Simulation summary

We ran HSE06@PBE on θ-aluminium oxide and found that its calculated minimum direct band gap is 6.676 eV. In the lab, Al2O3 (sapphire, R-3c) shows a band gap of 9.25 eV.
We ran PBE on chalcopyrite zinc silicon diphosphide and found that its Debye characteristic temperature from elastic data is 494.3 K. As measured, it has a Debye temperature of 445 K (chalcopyrite, calorimetric, 0 K value, low-temperature specific heat).
When CaDyCo₃As₄ [I4/mmm, tetragonal] is calculated with PBE, the volume per atom is 17.0 A^3/atom.
We ran PBEsol on Pd₂Pt [Cmcm, orthorhombic] (at 8 GPa) and found that its volume per atom is 14.2 A^3/atom.
We ran SevenNet-0 (machine-learned potential) on ordered CsPbCl₁.₅Br₁.₅ [Pmmm, orthorhombic] and found that its bulk elastic modulus is 20 GPa.
When ZrMoO4 [P21] (+1.5% uniaxial strain along [001]) is calculated with PBEsol, the d_max from Mo to its first coordination shell is 2.162 Å and the average lateral strain is -0.499 %.
When VWO5 [I4mm] is calculated with PBE, the length of lattice vector a is 5.129 Å, the c-axis lattice parameter is 8.998 Å, the mass density is 4.416 g/cm3 and the ⟨d_NN⟩ is 1.831 Å.
When ordered GeS₀.₈Se₀.₂ [I4/mmm, tetragonal] is calculated with PET-OMat-S (machine-learned potential), the E_f is -0.20 eV/atom.
When zinc-blende cadmium(II) sulfide (at 1 GPa) is calculated with LDA, the directionally averaged hole effective mass (harmonic mean) is 0.280 m₀. As measured, CdS (phase not stated) at ambient pressure has a hole mass of 0.8 m_e (weighted average).
We ran PBE+D3(BJ) on W₃NbSSe₇ [P3m1, trigonal] and found that its E_f is -0.66 eV/atom.
When CsPbBr₂Cl [P4/mmm, tetragonal] (+2% biaxial strain in the (110) plane) is calculated with PET-MAD-S 1.6 (machine-learned potential), the volume per atom is 40.9 A^3/atom.
When CrW₃N₄ [R3̄m, rhombohedral] is calculated with PBE, the spin polarisation in the vicinity of the Fermi level is 15.35 %.
When TiSiC₂ [P6₃mc, hexagonal] is calculated with LDA (remark: doubtful), the directionally averaged hole effective mass (harmonic mean) is 1.567 m₀.
When Sb2WO6 [Aea2] (+2% biaxial strain in the (010) plane) is calculated with PBEsol, the d_max from Sb to its first coordination shell is 2.453 Å and the strain perpendicular to the (010) plane is -2.905 %.
When copper indium ditelluride (CuInTe₂) [P3m1, trigonal] is calculated with PBEsol, the c44 is 10.95 GPa.
We ran PBE+D3 on AuInSSe [R3m] (remark: doubtful: it includes the strain energy of another functional's geometry) and found that its E_f is -0.27 eV/atom.
When WVO₃F₂ [Cmcm, orthorhombic] is calculated with PBE+U, the E_f is -2.51 eV/atom.
We ran PBE on YSc₂InN₄ [I4̄m2, tetragonal] (+1% biaxial strain in the (001) plane) and found that its electron effective mass m* is 0.32 m₀.
We ran PET-OMat-S (machine-learned potential) on ordered Sn₀.₂₅Ge₀.₇₅Se [Cmmm, orthorhombic] (remark: without LO-TO splitting) and found that its ω_max(Γ) is 164 1/cm.
We ran r2SCAN on cobalt monoboride (CoB) [Pnma, orthorhombic] (at 5 GPa) and found that its length of lattice vector a is 5.084 Å, its b is 3.031 Å, its c-axis lattice parameter is 3.870 Å, its mass density is 7.768 g/cm3, its ⟨d_NN⟩ is 1.944 Å and its shortest bond length from Co to its first coordination sphere is 2.057 Å. In the lab, CoB (Pnma) shows a = 5.25, b = 3.042, c = 3.956 Å (powder X-ray diffraction, on the paper's own axes). In the lab, CoB (orthorhombic, Pnma) at ambient pressure shows a density of 7.32 g/cm³.
We ran AM05 on Mg2ZrTiO6 [P4/mmm] and found that its electron effective mass m* is 0.28 m₀.
When magnesium germanium nitride (MgGeN₂) [R3m, rhombohedral] is calculated with HSE06, the calculated E_gap is 1.45 eV. Experimentally, MgGeN2 (Pna21) has a band gap of 4.28 eV (film, optical transmittance).
When Cs₂CdPbBr₆ [P4/mmm, tetragonal] (-1.5% biaxial strain in the (100) plane) is calculated with LDA, the strain energy per atom is 3.895 meV per atom and the mean in-plane normal stress in the tension-positive convention is -1.241 GPa.
We ran optB88-vdW on ordered ZnS₀.₅Se₀.₅ [P6₃mc, hexagonal] and found that its volume per atom is 22.2 A^3/atom.
When potassium trifluorocuprate(II) (KCuF₃) [Pm3̄m, cubic] is calculated with SCAN, the N(E) within ~0.2 eV of E_F is 0.347 states/eV per atom.
We ran PBEsol on ordered Ta₀.₅Nb₀.₅N [P6̄m2, hexagonal] (+3.6% biaxial strain in the (10-10) plane) and found that its N(E) within ~0.2 eV of E_F is 0.179 states/eV per atom, its average Fermi velocity is 4.171 10⁵ m/s, its strain energy per atom is 53.96 meV per atom and its mean in-plane normal stress in the tension-positive convention is 22.24 GPa.
When sodium lanthanum titanate (NaLaTi₂O₆) [I4̄2m, tetragonal] (at 4 GPa) is calculated with optB88-vdW (remark: doubtful), the directionally averaged hole effective mass (harmonic mean) is 2.034 m₀.
When Mn2SnS4 [Cmmm] (+1.2% biaxial strain in the (001) plane) is calculated with r2SCAN, the highest spin magnetic moment among all atomic sites is 4.313 Bohr magnetons.
We ran PET-OMat-S (machine-learned potential) on HfZrO4 [I41/a] (+2% biaxial strain in the (001) plane) and found that its strain energy per atom is 15.11 meV per atom and its mean in-plane normal stress in the tension-positive convention is 10.24 GPa.
When an atomically thin sheet of Ge₃Si₃P₄As₂ (+2% biaxial strain in its plane) is calculated with PBE, the calculated minimum direct band gap is 1.782 eV.
We ran PBE+D3(BJ) on Sb₂SSeI₂ [Pmn2₁, orthorhombic] (-1.2% uniaxial strain along [010]) and found that its d_max from S to its first coordination shell is 2.695 Å and its average lateral strain is 0.265 %.
When ordered Hf₀.₅Zr₀.₅Se₂ [Pc, monoclinic] (+2% biaxial strain in the (010) plane, other dimensions held) is calculated with HSE06@PBE, the calculated minimum direct band gap is 1.982 eV.